Computed values

* MgFeF4 in Cmmm, (100) surface, 10.0 Å film: r2SCAN maximum spin magnetic moment on a single atom 3.760 μ_B
* WGe2SiO8 in Immm, orthorhombic, N_O (next to 2 Ge and 1 W), N doping level: 12.5%: PBE unit cell dimension a 5.844 Å, b-axis lattice constant 6.390 Å, c lattice constant 6.445 Å, average distance from the impurity site to the 3 nearest atoms 1.890 Å, relative change in volume per atom 0.908 %
* CuPt-ordered GaAlAs2, neutral Vac_As (next to 3 Al and 1 Ga), supercell of 28 atoms: PBE+D3 (remark: doubtful) total magnetization of the cell 0.481 μ_B, maximum spin magnetic moment on a single atom 0.074 μ_B
* Nb2TiC3(010) surface in Immm, orthorhombic, film thickness 8.9 Å: PBE mean density of states in a window of roughly ±0.2 eV centred on EF 0.263 states/eV per atom
* HgZnSe2(10-10) surface in P63mc, hexagonal, film thickness 7.2 Å: HSE06 E_vac − E_VBM 5.82 eV
* TaNb in Cmmm, (100) surface, 9.8 Å film: PBEsol mean density of states in a window of roughly ±0.2 eV centred on EF 0.899 states/eV per atom
* NbWCN in P3m1, trigonal, Mo_W, 1 out of 9: PET-OMAD-S (machine-learned potential) substitutional energy -0.23 eV
* Co3Pt2Cu3 in P-4m2, Ag substituting for Pt (next to 8 Co and 4 Cu), 25% Ag: PBEsol unit cell dimension a 3.658 Å, c lattice constant 7.246 Å, average distance from the impurity site to the 12 nearest atoms 2.580 Å, relative change in volume per atom 0.475 %
* B2AsN in P-4m2, tetragonal: PBE polycrystalline shear modulus in the Voigt-Reuss-Hill approximation 167.8 GPa, VRH Young's modulus 390.6 GPa, ΔE_mix vs. F-43m BAs and F-43m BN 722.6 meV/atom, VRH Poisson's ratio 0.164, longitudinal wave speed cL in a polycrystal 9.380 km/s, vt (polycrystal) 5.948 km/s
* Mn3W in Fm-3m, cubic: SevenNet-0 (machine-learned potential) V/N 12.4 Å³/atom
* rutile germanium(IV) oxide(100) surface in P42/mnm, tetragonal, film thickness 6.6 Å: HSE06@PBE theoretical energy gap 4.06 eV; vs observed: bulk GeO2 (rutile, P42/mnm): band gap = 4.6 eV (single crystal, spectroscopic ellipsometry)
* paraguanajuatite (dibismuth triselenide): HSE06@PBE theoretical direct band gap 0.494 eV; vs observed: band gap = 0.27 eV (tetradymite, 298 K)